When cubic BaF2 (Fm-3m) is calculated with PET-MAD-S 1.6 (machine-learned potential), the B0 is 61 GPa. As measured, BaF2 (Fm-3m) has a bulk modulus of 58.12 GPa (298 K, ultrasonic pulse superposition).
When V3S4 (C2/m) is calculated with r²SCAN (remark: not the ground state; doubtful: it includes the strain energy of another functional's geometry), the ΔHf is -1.20 eV/atom.
We ran GAM on a Ti atom occupying a Ta lattice site (Ti(Ta)) in tetragonal GaMn₂Ta (P4/mmm) (sublattice concentration 1/8) (remark: doubtful) and found that its D(E) averaged from about 0.4 eV below to about 0.4 eV above EF is 0.803 states/eV per atom, its DOS spin polarization near EF is 4.89 %, its cell spin magnetic moment is 29.65 μ_B and its maximum atom-resolved spin moment is 2.434 μ_B.
We ran r²SCAN on a tetragonal Fe₂Ge(100) slab (I4/mmm) (7.6 Å thick film) and found that its magnetic moment is 1.81 μB/atom.
We ran r²SCAN on tetragonal AlZnIr₂ (P4/mmm) and found that its B0 is 242 GPa.
We ran HISS+SOC on a tetragonal TlNa₂PO₄(100) slab (I4̄2m) (5.6 Å thick film) and found that its CBM depth below vacuum is 2.14 eV.
We ran HSE06 on a Fe atom occupying a Cu lattice site (Fe(Cu)) in 3R-copper aluminum oxide (25% Fe doping) and found that its cell spin magnetic moment is 3 μ_B.
We ran HSE06 on monoclinic ZrAg₂Sr₂Se₅ (C2/m) and found that its calculated density is 5.726 g cm⁻³, its mean nearest-neighbor separation is 2.755 Å, its a-axis lattice constant is 13.55 Å, its unit-cell edge length b is 4.055 Å, its c-axis length is 10.70 Å and its lattice angle β of the conventional cell is 120.1 degrees.
When a La atom occupying a Sr lattice site (La(Sr)) in orthorhombic Sr₂CuO₃ (distrontium cuprate) (Immm) (sublattice concentration 1/10) is calculated with r2SCAN+SOC (remark: doubtful: it includes the strain energy of another functional's geometry), the substitutional energy is -1.65 eV.
When a (110) slab of orthorhombic Li₃NbO₄ (lithium orthoniobate) (Pmn2₁) (8.5 Å thick film) is calculated with HSE06, the γ_surf is 0.45 J/m².
We ran r²SCAN on a Br atom occupying a Se lattice site (Br(Se)) (next to 1 Mo and 2 Re) in a sheet of ReMoTaSe₆ (sublattice concentration 1/18) (remark: doubtful) and found that its E_vac − E_VBM is 4.54 eV.
We ran GGA-PBEsol on Ga substituting for Zn in MgZnO2 (I-42d) (under +0.75% of biaxial strain in the (001) plane, 1 in 8) and found that its a-axis lattice constant is 4.576 Å, its c-axis length is 9.151 Å, its average distance from the impurity site to the 4 nearest atoms is 1.898 Å and its ΔV_atom/V_atom is 0.689 %.
When an Au atom occupying a Cu lattice site (Au(Cu)) in kaliochalcite (KH₃Cu₂S₂O₁₀) (sublattice concentration 1/4) is calculated with r²SCAN (remark: doubtful: a missing or small moment may come from starting with too little spin, or none), the cell spin magnetic moment is 2 μ_B.
We ran PBEsol+DMFT on a neutral Fe vacancy in Fe3Al2Si (P63/mmc) (36-atom cell) and found that its highest long-lived on-site d-electron moment in the paramagnetic (PM) phase is 1.035 μ_B and its largest unscreened (instantaneous) d-shell local moment is 1.926 μ_B.
When tetragonal CuRh₈ (I4/mmm) is calculated with GGA-PBEsol (remark: without LO-TO splitting), the highest Γ-point phonon frequency is 229 1/cm.
When a neutral Mg-on-Y antisite (Mg(Y)) in rhombohedral Y₂Mg₉Sr (R3̄m) (relative to the pure elements, supercell of 48 atoms) is calculated with r2SCAN+SOC (remark: doubtful: it includes the strain energy of another functional's geometry), the E_f is 0.48 eV.
When a Ca atom occupying a Ga lattice site (Ca(Ga)) in wolframite-type gallium tantalate (sublattice concentration 1/4) is calculated with DD-RSH-CAM, the calculated max. energy gap near EF is 4.324 eV, the calculated HOMO-LUMO gap is 1.563 eV, the cell spin magnetic moment is 1 μ_B and the maximum atom-resolved spin moment is 0.448 μ_B. When undoped GaTaO4 (P2/c) is measured, the band gap is 4.61 eV (powder, diffuse reflectance).
When tetragonal InBaP (P4/nmm) is calculated with HSEsol+SOC, the D(E) averaged from about 0.2 eV below to about 0.2 eV above EF is 0.177 states/eV per atom.
We ran GAM on tetragonal Al₂CaTe₄ (P4/nbm) and found that its hole conductivity effective mass (directional harmonic mean) is 0.553 m_e, its elastic constant C11 is 23.39 GPa, its elastic constant C12 is 23.87 GPa, its elastic constant C13 is 12.89 GPa and its elastic constant C33 is 58.48 GPa.
We ran r2SCAN-L on AgGe2As3 (Cc) (remark: doubtful: it includes the strain energy of another functional's geometry) and found that its ΔHf is 0.04 eV/atom.
When MgHg4S3Se2 (F222) is calculated with HSE06, the calculated density is 6.703 g cm⁻³, the mean nearest-neighbor separation is 2.573 Å and the mean separation ⟨d⟩ between mercury and its 4 closest neighbors is 2.597 Å.
When an orthorhombic TaZr₂Ge₆(001) slab (C222) (20.8 Å thick film) is calculated with r²SCAN, the work function Φ is 3.66 eV.
We ran r²SCAN on a rhombohedral ZrHf₂Sc₂(0001) slab (R3̄m) (13.0 Å thick film) and found that its D(E) averaged from about 0.2 eV below to about 0.2 eV above EF is 2.007 states/eV per atom.
When a neutral Ni-on-Se antisite (Ni(Se)) in a sheet of Ni₅SiSe₂ (periodic cell with 32 atoms) is calculated with r²SCAN (remark: doubtful: the moment doesn't fit the electron count, so bands are partly filled on this k-mesh), the cell spin magnetic moment is 5.207 μ_B and the maximum atom-resolved spin moment is 1.013 μ_B.
When orthorhombic BaRuO₃ (barium ruthenate) (Imma) is calculated with GGA-PBEsol, the D(E) averaged from about 0.4 eV below to about 0.4 eV above EF is 0.611 states/eV per atom and the DOS spin polarization near EF is 0.41 %.
We ran GGA-PBEsol on a neutral C self-interstitial (Cᵢ) in trigonal Mo₂W₃NbC₃ (P3m1) (periodic cell with 36 atoms) and found that its D(E) averaged from about 0.4 eV below to about 0.4 eV above EF is 0.456 states/eV per atom.
When TaNbN2 (P-6m2) is calculated with MACE-MPA-0 (machine-learned potential), the G_Hill is 174.5 GPa, the Young's modulus E in the Hill approximation is 457.5 GPa, the elastic constant C11 is 672.0 GPa, the elastic constant C12 is 279.0 GPa, the elastic constant C13 is 233.7 GPa and the elastic constant C33 is 801.3 GPa.
We ran GGA-PBEsol on monoclinic BiSbWO₆ (Cm) (remark: doubtful) and found that its CBM effective mass is 1.15 m_e.
When a monoclinic Ni₃Fe₇(100) slab (C2/m) (18.8 Å thick film) is calculated with HSE06, the D(E) averaged from about 0.2 eV below to about 0.2 eV above EF is 0.353 states/eV per atom, the DOS spin polarization near EF is -38.36 % and the maximum atom-resolved spin moment is 3.370 μ_B.
When a neutral Rh-on-Ti antisite in Mg3TiRh4 (R-3m) (32-atom cell, from the pure elements) is calculated with TM (remark: doubtful: it includes the strain energy of another functional's geometry), the E_f is 2.99 eV.
When a (100) slab of tetragonal Na₃TaS₄ (sodium tetrathiotantalate) (I4̄2m) (15.4 Å thick film) is calculated with GGA-PBEsol, the γ_surf is 0.36 J/m².
When the (100) surface of Ag3AsS4 (I-42m) (14.1 Å film) is calculated with r2SCAN+D3(BJ)-ATM, the CBM depth below vacuum is 5.00 eV.